First-principles data

formula; space group; system; theory; remark; result; experimental value
Nb2Mn(0001); P-3m1, trigonal; 5.7 Å slab; DFT (PBEsol); doubtful: it includes the strain energy of another functional's geometry; surface energy 2.57 J m-2; -
Ga2Al2As3P; Pm, monoclinic; zinc-on-gallium substitution (next to 2 As and 2 P), substituted fraction x = 1/8; DFT (PBEsol); -; "a-axis lattice constant 6.540 Å; lattice constant b 3.940 Å; cell length c 6.853 Å; average bond length at the dopant site (4 nearest neighbors) 2.408 Å; ΔV_atom/V_atom -0.301 %"; -
brookite TiO2; Pbca; -; rigid-ion Morse (force field); -; volume per atom 10.8 Å³/atom; volume = 10.72 Å³/atom (diffraction)
NbN; Amm2, orthorhombic; tantalum-on-niobium substitution, biaxial ε_∥ = -1.2% on (10-10), 25% Ta; DFT (PBEsol); -; density of states within about 0.4 eV of the Fermi energy 0.116 states/eV per atom; -
Pt2Ni3(001); C2/m, monoclinic; 4.2 Å slab; DFT (PBE); -; "average distance from each atom to its closest neighbor 2.509 Å; separation of the film's two opposite outermost atomic planes 2.921 Å; minimum nearest-neighbour distance 2.508 Å"; -
GeSiO4; Pmmm; neutral Si vacancy (site 1 of 2), 36-atom cell; DFT (PBEsol); -; "mean outward relaxation of the nearest neighbours around the defect 0.143 Å; greatest distance moved by any host atom 0.204 Å"; -
IrCo; C2/m; -; RPBE; -; "density of states within about 0.2 eV of the Fermi energy 1.266 states/eV per atom; mean magnitude of the group velocity on the Fermi surface 3.559 10⁵ m/s; spin polarisation near the Fermi level -12.12 %; largest single-site spin moment (m_max) 1.117 μB"; -
Pb2SnS2Te; P3m1, trigonal; fluorine-on-sulfur substitution (next to 6 Pb), substituted fraction x = 1/8; RPBE; -; theoretical electronic gap between occupied and empty levels 0.000 eV; -
SnGe2SiO8; P-1; -; MACE-MPA-0+D3(BJ) (machine-learned potential); -; B_0 226 GPa; -
Sn2SiGeO8; Immm, orthorhombic; -; DFT (PBEsol); -; E_f -1.95 eV per atom; -
ordered W0.5Mo0.5N(11-20); P3m1, trigonal; 4.4 Å slab; DFT (PBE); doubtful: it includes the strain energy of another functional's geometry; surface energy 1.38 J m-2; -
orthorhombic CaCl2; Pnnm, orthorhombic; -; MACE-MPA-0+D3(BJ) (machine-learned potential); -; volume per atom 27.4 Å³/atom; volume = 28.09 Å³/atom (diffraction)